Computed values

| Compound | Space group | Theory | Net moment [μB/atom] | observed |
|---|---|---|---|---|
| ScMnP | Pnma | r2SCAN | 0.99 | - |
| trigonal V3ICl7 | #156 | r2SCAN+U+rVV10 | 0.00 | - |
| NaSrCrF6 | P21/c | r2SCAN+U | 0.33 | - |
| Na2AgMgF6 | P21/c | r2SCAN | 0.00 | - |
| orthorhombic V12IrAl3 | #47 | r2SCAN | 0.00 | - |
| rhombohedral Cs2VI6 | #166 | r2SCAN+U+rVV10 | 0.00 | - |
| rhombohedral Li8NpS6 | #148 | r2SCAN | 0.20 | - |
| rhombohedral TlOsF6 | #166 | r2SCAN | 0.00 | - |
| orthorhombic MgZr2Co2 | #71 | r2SCAN | 0.00 | - |
| triclinic Ba2Cu2CrF12 | #2 | r2SCAN+U | 0.00 | - |
| triclinic Cu3GaV4O14 | #1 | r2SCAN+U | 0.09 | - |
| tetragonal Sr2Cu3O4Br2 | #139 | r2SCAN+U | 0.09 | - |
| orthorhombic Mg2VO3 | #71 | r2SCAN+U | 0.00 | - |
| Cs5PtAs2 | P63/mmc | r2SCAN+rVV10 | 0.12 | - |
| orthorhombic Al2AmS4 | #66 | r2SCAN | 1.00 | - |
| monoclinic BaNpMoO6 | #5 | r2SCAN+U | 0.33 | - |
| orthorhombic Sr2GdCu2GaO7 | #46 | r2SCAN | 0.00 | - |
| CsCrP2OS6 | C2 | r2SCAN+rVV10 | 0.27 | - |
| tetragonal NbMoAl6 | #123 | r2SCAN | 0.00 | - |
| Zr2Cr4Co3C3 | C2/c | r2SCAN | 0.77 | - |
| Sc3Ag2 | P4/mmm | r2SCAN | 0.00 | - |
| Eu2RhAl4Ge2 | I4/mmm | r2SCAN | 0.00 | - |
| cubic La2Tc2O7 | #227 | r2SCAN | 0.00 | - |
| triphylite (lithium iron phosphate) | - | r2SCAN+U | 0.00 | saturation moment per atom 0.6286 μB (orthorhombic olivine, single crystal, in a saturating field, 5 K, pulsed-field magnetization) |
| MnAlTe4 | P2/m | r2SCAN+rVV10 | 0.00 | - |
| tetragonal La6RhZn | #139 | r2SCAN | 0.00 | - |
| Ce5NiPb3 | P63/mcm | r2SCAN | 0.68 | - |
| tetragonal Ca2CoPt3Ge4 | #115 | r2SCAN | 0.00 | - |
| orthorhombic Ba2TaO5 | #62 | r2SCAN | 0.12 | - |
| trigonal RbSnVBr6 | #149 | r2SCAN+U+rVV10 | 0.00 | - |
| monoclinic MnPd4Zn | #12 | r2SCAN | 0.00 | - |
| hexagonal KCoH3 | #194 | r2SCAN | 0.00 | - |